Volume, by material and method

Ni2As2O7 (P1)
- calculated, r2SCAN+U: 11.47 Å³/atom
- lab: 11.44 Å³/atom (295 K, diffraction)

BaCeSn2S6 (Pmc21)
- calculated, DFT (r2SCAN): 24.55 Å³/atom
- lab: 23.97 Å³/atom (153 K, diffraction)

C6H4N2S4 (P21/c)
- calculated, rVV10: 12.9 Å³/atom
- calculated, r2SCAN+rVV10: 13.36 Å³/atom
- lab: 14.06 Å³/atom (291 K, diffraction)

W6Fe6C (Fd-3m)
- calculated, DFT (r2SCAN): 12.86 Å³/atom
- calculated, DFT (PBE): 12.47 Å³/atom
- lab: 12.56 Å³/atom (diffraction)

C6H6NNaO3S (P21/c)
- calculated, r2SCAN+rVV10: 10.46 Å³/atom
- lab: 11.04 Å³/atom (298 K, diffraction)
- lab: 10.87 Å³/atom (120 K, diffraction)

YbAgS2 (I41/amd)
- calculated, DFT (r2SCAN): 21.03 Å³/atom
- calculated, r2SCAN+rVV10: 20.61 Å³/atom
- lab: 21.16 Å³/atom (diffraction)

LaAl2Ge2 (P-3m1)
- calculated, DFT (LDA): 21.48 Å³/atom
- calculated, DFT (PBEsol): 22 Å³/atom
- calculated, hybrid DFT (HSE06): 22.41 Å³/atom
- lab: 22.43 Å³/atom (diffraction)

Ba2P7Cl (P21/m)
- calculated, DFT (PBE): 26.22 Å³/atom
- calculated, hybrid DFT (HSE06): 25.9 Å³/atom
- calculated, DFT (r2SCAN): 25.9 Å³/atom
- lab: 25.27 Å³/atom (diffraction)

Ti2S (Pnnm)
- calculated, DFT (r2SCAN): 14.6 Å³/atom
- calculated, DFT (PBEsol): 14.17 Å³/atom
- lab: 14.72 Å³/atom (diffraction)

Ca4As3 (Pbam)
- calculated, r2SCAN+rVV10: 25.49 Å³/atom
- lab: 25.64 Å³/atom (150 K, diffraction)

CsMn2P2 (I4/mmm)
- calculated, DFT (PBE): 21.55 Å³/atom
- calculated, DFT (LDA): 19.84 Å³/atom
- calculated, DFT (PBEsol): 20.39 Å³/atom
- lab: 23.87 Å³/atom (diffraction)

Rb-struvite (RbMgPO4·6H2O)
- calculated, r2SCAN+rVV10: 9.24 Å³/atom
- lab: 9.68 Å³/atom (293 K, diffraction)